DFT results

According to r2SCAN, WSTe in #186 has a theoretical lowest direct band-gap energy E_dir of 1.620 eV.
At the HSEsol level, BiNbC2 in P63mc shows a theoretical lowest direct band-gap energy E_dir of 1.717 eV.
At the PBE level, OsSnO (osmium tin oxide) in #31 (+2.4% biaxial strain in the (001) plane) shows a theoretical lowest direct band-gap energy E_dir of 0.581 eV.
According to GW (G0W0@PBE), TiO₂ (titanium oxide) in #137 has a theoretical lowest direct band-gap energy E_dir of 3.909 eV. When TiO2 (anatase, I41/amd) is measured, the smallest direct gap is 3.5 eV.
At the HSEsol level, cubic K₂SiF₆ in #225 (+1.5% uniaxial strain along [111]) shows a theoretical lowest direct band-gap energy E_dir of 9.706 eV. When unstrained K2SiF6 (Fm-3m) is measured, the optical gap is 9.6 eV (powder, 7.3 K, exciton peak in synchrotron VUV luminescence excitation spectrum).
According to LDA (VWN), SnS₂ (tin sulfide) in #137 has a theoretical lowest direct band-gap energy E_dir of 0.661 eV. Measurements on SnS2 (P-3m1) find a smallest direct gap of 2.88 eV (optical measurement).
According to mBJ, AlN (aluminum nitride) (+3.6% uniaxial strain along [11-20]) has a theoretical lowest direct band-gap energy E_dir of 4.946 eV. Measurements on unstrained AlN (P63mc) find a band gap of 6.1 eV.
At the SCAN level, Sn2ZrTiO6 in Amm2 shows a theoretical lowest direct band-gap energy E_dir of 1.823 eV.
At the B3PW91 level, GaAl₂AsSb₂ in #156 (-1.5% biaxial strain in the (0001) plane) shows a theoretical lowest direct band-gap energy E_dir of 1.149 eV.
At the GW (G0W0@PBE) level, InAlO₃ (indium aluminum oxide) in #194 (+1% biaxial strain in the (0001) plane) shows a theoretical lowest direct band-gap energy E_dir of 4.296 eV.
According to r²SCAN+D3(BJ), Ga2TeSe in P3m1 has a theoretical lowest direct band-gap energy E_dir of 0.879 eV. Experimentally, GaTe0.5Se0.5 (alloy, monoclinic, C2/m) has a band gap of 1.8 eV (nanostructure, photoluminescence).
According to PBE0@PBE, SrC2-II in C2/c has a theoretical lowest direct band-gap energy E_dir of 4.696 eV.
At the HSEsol level, In₆CrO₁₂ (indium chromium oxide) in #148 shows a theoretical lowest direct band-gap energy E_dir of 1.831 eV.
According to HSE06, LiCuI₂ (lithium copper iodide) in #123 has a theoretical lowest direct band-gap energy E_dir of 2.922 eV.
At the GW (G0W0@PBE) level, cubic BaSnO3 in Pm-3m (+2.4% biaxial strain in the (110) plane) shows a theoretical lowest direct band-gap energy E_dir of 1.254 eV. Experimentally, unstrained BaSnO3 (cubic perovskite, Pm-3m) has a smallest direct gap of 3.5 eV (approximate).
According to HSE06@PBE, Pb₄NF₄Cl in #8 has a theoretical lowest direct band-gap energy E_dir of 2.916 eV.